Calculated properties

ordered Hf0.5Zr0.5N [P-6m2], started as P3m1 by PET-MAD-S 1.6 (machine-learned potential) -> atomic volume 11.8 Å3/atom
NiCo2Ga3 [P4/mmm] by SevenNet-0 (machine-learned potential) (remark: doubtful: it relaxed to a cell whose proportions differ from the given one's by over 8%) -> atomic volume 12.1 Å3/atom
Rh6Al5Ga3 [Pm] by SevenNet-l3i5 (machine-learned potential) -> atomic volume 15.1 Å3/atom
MnNiPt6 [I4/mmm] by r2SCAN meta-GGA -> atomic volume 14.6 Å3/atom
Y5Rh2O12 [C2/m] by DFT (PBEsol) -> atomic volume 12.9 Å3/atom
Mg4Sn3S7 [Imm2], at 1.5 GPa by DFT (PBEsol) -> atomic volume 20.0 Å3/atom
NbW5 [C2/m] by PET-OMAD-S (machine-learned potential) -> atomic volume 16.0 Å3/atom
Sn3As4 [P-43m], at 1 GPa by MACE-MPA-0+D3(BJ) (machine-learned potential) -> atomic volume 27.2 Å3/atom
CuInSn [F-43m], +1% uniaxial strain along [100] by r2SCAN meta-GGA -> atomic volume 21.4 Å3/atom
ordered PbSe0.8Te0.2 [P-3m1] by DFT (PBEsol) -> atomic volume 36.3 Å3/atom
A-type Y2O3 [P-3m1], -2% uniaxial strain along [11-20] by DFT (PBEsol) -> atomic volume 13.2 Å3/atom [measured: unstrained Y2O3 (Ia-3): volume = 14.87 Å³/atom (diffraction)]
InGa4N2As3 [R3m] by DFT (PBEsol) -> atomic volume 18.8 Å3/atom
Ag6InGe [Fmmm] by DFT (PBEsol) -> atomic volume 17.4 Å3/atom
KNiO6I [P312], +1.2% uniaxial strain along [0001] by DFT (PBEsol) -> atomic volume 14.5 Å3/atom
Co3Al2 [R-3m], -0.8% uniaxial strain along [0001] by r2SCAN meta-GGA -> atomic volume 12.7 Å3/atom
Br [Cmce] by PET-MAD-S 1.6+D3(BJ) (machine-learned potential) -> atomic volume 31.3 Å3/atom [measured: volume = 32.57 Å³/atom (123 K, diffraction)]